Computed values

PBE0@PBE predicts that ordered Ga0.25Al0.75P (Cc) has a computed E_g^dir of 2.917 eV.
When SrHfO3 (Pnma) is measured, the band gap is 6.1 eV (film, spectroscopic ellipsometry). HSE predicts that SrHfO3 (strontium hafnate) (P6_3/mmc) has a computed E_g^dir of 5.277 eV.